DFT results

PBEsol predicts that CdO (Fm-3m) (+0.75% uniaxial strain along [001]) (remark: without LO-TO splitting) has a highest-frequency Γ mode without LO–TO splitting of 266 cm⁻¹. When unstrained CdO (rocksalt, Fm-3m) is measured, the highest zone-centre phonon is 262 cm⁻¹ (infrared measurements).

PBEsol+DMFT predicts that Pr2Fe2O3Se2 (I4/mmm) has a max. long-lived d moment (PM state) of 3.745 μ_B and a maximum instantaneous local moment of a d shell of 3.783 μ_B.

r2SCAN gives V2MoSn (Ama2) a reflectivity at 589 nm of 61.80 %, a refractive index at a wavelength of 589 nm of 3.941, an Im(ñ) at 589 nm of 4.105, a refractive index at a wavelength of 193 nm of 1.579 and an Im(ñ) at 193 nm of 1.986.

PBEsol gives MoZrTi2O8 (P422) (P = 1.5 GPa) an atomic volume of 10.0 Å³ per atom.

HSE06 predicts that W3MoO12 (Cm) has a calculated smallest valence-to-conduction band gap at the same k-point of 2.243 eV.

PBEsol gives V5Ni (P63/mmc) (on the lattice of Ta5Ni) a mean NN distance of 2.679 Å and an average V-site bond length (first coordination sphere) of 2.967 Å.

SevenNet-l3i5 (machine-learned potential) gives Ti3Ni3Ge2Si (Imm2) an isotropic shear modulus μ (Hill approximation) of 52.38 GPa, a Young's modulus (Voigt–Reuss–Hill average) of 142.9 GPa, a Voigt-Reuss-Hill Poisson ratio ν_VRH of 0.364, an aggregate compressional wave velocity VP of 6.282 km s⁻¹, a transverse sound velocity vt of the polycrystalline aggregate of 2.904 km s⁻¹ and a ΘD (elastic) of 398.1 K.

r2SCAN gives VAg3 (I4/mmm) (remark: not the ground state) a formation energy of 0.27 eV per atom.

rVV10 gives RhNi3Al4 (P4/mmm) a lowest zone-center optical phonon frequency (negative if imaginary) of 123.6 cm⁻¹.

r²SCAN+D3(BJ) predicts that C14H4Cl6N4 (P-1) has an isotropic shear modulus μ (Hill approximation) of 6.78 GPa, a Young's modulus (Voigt–Reuss–Hill average) of 17.36 GPa and a Voigt-Reuss-Hill Poisson ratio ν_VRH of 0.281.

PBEsol predicts that AuCd-type MoPt has an atomic volume of 14.9 Å³ per atom.

OFR2 predicts that Pt3Si4 (C2/m) has a density of electronic states g(E) within roughly 0.2 eV on either side of the Fermi level of 0.340 states/eV per atom.

evGW@r²SCAN gives B2PAs (R3m) a calculated smallest valence-to-conduction band gap at the same k-point of 3.846 eV.

r2SCAN predicts that Sr2TeSeV4O16 (C2/m) (+1.5% uniaxial strain along [100]) has a lattice parameter a of 17.07 Å, a b-axis lattice constant of 5.699 Å, a unit-cell edge length c of 8.661 Å, a ρ of 3.807 g cm⁻³, a mean NN distance of 1.805 Å and a minimum distance from O to its nearest neighbors of 1.646 Å.

r2SCAN predicts that mitrofanovite Pt3Te4 (P = 1 GPa) has an atomic volume of 23.9 Å³ per atom. Measurements on Pt3Te4 (R-3m) at ambient pressure find a volume of 23.21 Å³/atom (diffraction).

MS2 predicts that karrooite (MgTi2O5) (Cmcm) (-1.6% biaxial strain in the (010) plane) has a calculated smallest valence-to-conduction band gap at the same k-point of 3.261 eV. When unstrained MgTi2O5 (Cmcm) is measured, the band gap is 3.6 eV (298 K).

SCAN+rVV10 predicts that CuAlF6 (P-3) has a magnetization M of 0.16 μB/atom.

PBEsol gives MnAl2 (P4/mmm) a density of electronic states g(E) within roughly 0.2 eV on either side of the Fermi level of 0.548 states/eV per atom, an average vF of 3.811 10⁵ m/s, a spin polarisation of the electronic states near the Fermi level of -5.37 %, an isotropic shear modulus μ (Hill approximation) of 77.78 GPa, a Young's modulus (Voigt–Reuss–Hill average) of 188.6 GPa and a single-crystal elastic constant C11 of 244.5 GPa.

PBEsol predicts that Hf2Co2Pt (P4/mbm) has a magnetization M of 0.12 μB/atom.

SevenNet-0 (machine-learned potential) predicts that YAu3B2 (P6/mmm) has an isotropic shear modulus μ (Hill approximation) of 20.77 GPa, a Young's modulus (Voigt–Reuss–Hill average) of 60.40 GPa, a single-crystal elastic constant C11 of 241.6 GPa, a single-crystal elastic constant C12 of 224.2 GPa, a single-crystal elastic constant C13 of 195.6 GPa and a single-crystal elastic constant C33 of 261.9 GPa.

PBEsol gives In2GaAs3 (C2/m) (at 2 GPa) a density of electronic states g(E) within roughly 0.4 eV on either side of the Fermi level of 0.320 states/eV per atom.

LDA gives ZnCd3Te4 (Pm-3m) a formation energy of -0.20 eV per atom.

PBEsol gives Cd2Sn2Sb3P (C2) a formation energy of 0.00 eV per atom.

vdW-DF3-opt2 gives Rb2SrCdAs2 (P-4m2) a formation energy of -0.68 eV per atom.